Calculated properties

1. Mg₂ZnCl₆ in C2/m, no. 12, +1% biaxial strain in the (001) plane: PBE+D3(BJ) unit-cell parameter a 6.283 Å, lattice parameter b 10.88 Å, cell length c 6.175 Å, calculated density 2.731 g/cm³, ⟨dNN⟩ 2.489 Å, shortest Cl–neighbor distance in the first coordination shell 2.482 Å
2. ordered Rb₀.₆Na₀.₄Br in I4/mmm, no. 139, +4.5% biaxial strain in the (001) plane: DFT (PBE) unit-cell parameter a 4.988 Å, cell length c 32.63 Å, calculated density 2.871 g/cm³, ⟨dNN⟩ 3.174 Å, shortest Rb–neighbor distance in the first coordination shell 3.258 Å, longest Rb bond length in the first coordination shell 3.538 Å
3. tetragonal NbRu: DFT (PBE) unit-cell parameter a 3.059 Å, cell length c 3.420 Å, calculated density 10.07 g/cm³, ⟨dNN⟩ 2.757 Å; vs experiment: a = 3.106 Å (β' martensite, tetragonal, intermediate-temperature phase)
4. Sr₂FeSnO₆ in P4/mmm, no. 123: DFT (PBEsol) unit-cell parameter a 3.965 Å, cell length c 7.803 Å, calculated density 6.034 g/cm³, ⟨dNN⟩ 2.074 Å
5. ordered Ge₀.₂₅Si₀.₇₅ in C2, no. 5: DFT (PBEsol) unit-cell parameter a 7.763 Å, lattice parameter b 6.727 Å, cell length c 7.762 Å, calculated density 2.967 g/cm³, ⟨dNN⟩ 2.359 Å, cell angle beta (conventional cell) 120.0 degrees
6. trigonal Li₂ZrF₆: DFT (PBEsol) unit-cell parameter a 4.967 Å, cell length c 4.637 Å, calculated density 3.672 g/cm³, ⟨dNN⟩ 2.014 Å; vs experiment: a = 4.98, c = 4.66 Å (diffraction)
7. spinel MnIn₂O₄: DFT (PBE) unit-cell parameter a 9.123 Å, calculated density 6.098 g/cm³, ⟨dNN⟩ 2.128 Å, shortest In–neighbor distance in the first coordination shell 2.214 Å, longest In bond length in the first coordination shell 2.214 Å; vs experiment: a = 9.007 Å (powder)
8. gamma-TiAl in P4/mmm: DFT (PBE) unit-cell parameter a 2.825 Å, cell length c 4.066 Å, calculated density 3.830 g/cm³, ⟨dNN⟩ 2.825 Å; vs experiment: TiAl (tetragonal P4/mmm): a = 2.831, c = 4.067 Å (phase in multiphase Ta-doped Ti-Al alloy, XRD Rietveld refinement); TiAl (γ, L1_0, P4/mmm): density = 3.837 g/cm³